* Zr₃HfO₈ in Amm2, -1.5% equibiaxial strain in (001): DFT-PBE (remark: doubtful) hole effective mass mh* harmonically averaged over directions 1.262 mₑ
* tetragonal BiOCl, ε_[001] = +1%, uniaxial: r2SCAN+D4 average volume per atom 18.8 Å^3/atom [measured: unstrained BiOCl (P4/nmm): volume 18.49 Å³/atom (293 K, diffraction)]
* PtV₆Si in Pm3̄: DFT-PBE formation energy from the elements -0.45 eV atom⁻¹
* ZnMn in Pm3̄m, +2% equibiaxial strain in (110): PET-OMat-S (machine-learned potential) E(ε) − E(0) 6.298 meV per atom, mean in-plane stress σ∥ (positive = tensile) 3.509 GPa
* NiCoAl in F-43m, -2.25% biaxial strain in the (001) plane: PET-OMat-S (machine-learned potential) average volume per atom 13.4 Å^3/atom
* AlGaCu₂O₄ in P3̄m1: hybrid DFT (HSE06) calculated band gap 2.72 eV [measured: CuAl0.5Ga0.5O2 (alloy, R-3m): band gap 2.84 eV (optical absorption)]
* Sn2PI in Pmc21: r2SCAN+rVV10 DOS(EF) 0.218 states/eV per atom
* YCuOTe in P3m1: DFT-PBE density of states within about 0.2 eV of the Fermi energy 0.173 states/eV per atom, avg. Fermi velocity vF 2.771 10⁵ m/s
* β-quartz BeF₂: DFT-PBEsol average volume per atom 12.3 Å^3/atom [measured: volume 12.43 Å³/atom (diffraction)]
* Nowotny–Juza ZnLiAs: PBEsol+D3 compression modulus 62 GPa
* Pb2HfSnO6 in I4/m, -0.8% biaxial strain in the (100) plane: SevenNet-l3i5 (machine-learned potential) E(ε) − E(0) 1.544 meV per atom, mean in-plane stress σ∥ (positive = tensile) -2.214 GPa
* Mn₄Hg₂Se₅Te in P3m1: SevenNet-l3i5 (machine-learned potential) compression modulus 43 GPa
* SnGaFe₆ in P4/mmm, +1.5% shear deformation between [100] and [001]: DFT-PBEsol average nearest-neighbor distance 2.536 Å, distance from tin to the closest atom in its first coordination shell 2.617 Å, longest Sn–X distance (X = first-shell neighbor) 2.669 Å
* Ba2ScTaO6 in P4/mmm: PET-OMat-S (machine-learned potential) average volume per atom 14.4 Å^3/atom
* Ti2CS2 in I4/mmm, at 4 GPa: DFT (LDA) (remark: doubtful) density of states within about 0.2 eV of the Fermi energy 0.290 states/eV per atom
* MnCuP in P4/nmm: DFT (r2SCAN) calculated band gap 0.00 eV